We ran MACE-MPA-0 (machine-learned potential) on CuCrS2 [#160] ((0001)-plane biaxial strain: +1%) and found that its volume is 17 Å³ per atom. When unstrained CuCrS2 (R3m) is measured, the volume is 16.35 Å³/atom (300 K, diffraction). We ran DFT-PBEsol on Fe2CoNi [#119] (+2.4% axial strain in the [110] direction) and found that its volume is 11 Å³ per atom. We ran MACE-MPA-0 (machine-learned potential) on LiAsZr2O6 [#123] and found that its volume is 14 Å³ per atom. We ran SevenNet-l3i5 (machine-learned potential) on Ge2SiN4 [#11] ((001)-plane biaxial strain: -1.5%) and found that its volume is 12 Å³ per atom. When Sr3Mn2O7 [I4/mmm] is calculated with DFT-r2SCAN, the volume is 12 Å³ per atom. When V2HfCN2 [#139] is calculated with PET-OMat-S (machine-learned potential), the volume is 10 Å³ per atom. When RbGaF4 [#119] is calculated with revPBE, the volume is 21 Å³ per atom. We ran MEAM (force field) on CoPd [#12] ((100)-plane biaxial strain: +0.5%) and found that its volume is 13 Å³ per atom. We ran DFT-PBE on Al3PAs2 [#44] (at a pressure of 3 GPa) and found that its volume is 22 Å³ per atom. We ran DFT-PBEsol on Pt5NiGe3Si [#38] (-3% axial strain in the [100] direction) and found that its volume is 15 Å³ per atom. When ordered Hf2.5Zr2.5Pt3 [#38] ((001)-plane biaxial strain: +1%) is calculated with PET-MAD-S 1.6 (machine-learned potential), the volume is 20 Å³ per atom. We ran DFT (LDA) on rutile (TiO2) ((001)-plane biaxial strain: +2.4%) and found that its volume is 10 Å³ per atom. When unstrained TiO2 (P42/mnm) is measured, the volume is 10.41 Å³/atom (diffraction). We ran optB88-vdW on CrMoN2 [P63/mmc] (+2.4% biaxial strain in the (0001) plane) and found that its volume is 9 Å³ per atom. When TaSiC2 [P3m1] (+1% biaxial strain in the (0001) plane) is calculated with DFT-PBE, the volume is 13 Å³ per atom. When La2PN [#123] is calculated with DFT-PBE, the volume is 24 Å³ per atom. When NbP [#109] ((001)-plane biaxial strain: -1%) is calculated with DFT-r2SCAN, the volume is 16 Å³ per atom. We ran SevenNet-l3i5 (machine-learned potential) on Li4YVO6 [#5] and found that its volume is 10 Å³ per atom. When ZrTaGe2 [Pmm2] (at 5 GPa) is calculated with MS2, the volume is 17 Å³ per atom. We ran PET-OMat-S (machine-learned potential) on V2CN [#123] ((110)-plane biaxial strain: -2.4%) and found that its volume is 9 Å³ per atom. We ran DFT-PBEsol on ordered Zr0.5Ti0.5SiO4 [#6] and found that its volume is 19 Å³ per atom. When Sc2AlY3N6 [#10] is calculated with DFT-r2SCAN, the volume is 13 Å³ per atom. When Zn3InAlO6 [#160] is calculated with DFT-r2SCAN, the volume is 12 Å³ per atom. We ran DFT-PBE on Cs-I ((111)-plane biaxial strain: +1.5%) and found that its volume is 118 Å³ per atom. In experiments on unstrained Cs (Im-3m), the volume is 110.45 Å³/atom (5 K, diffraction). When Mn2NiSi [#119] is calculated with DFT-PBEsol (remark: doubtful), the volume is 11 Å³ per atom.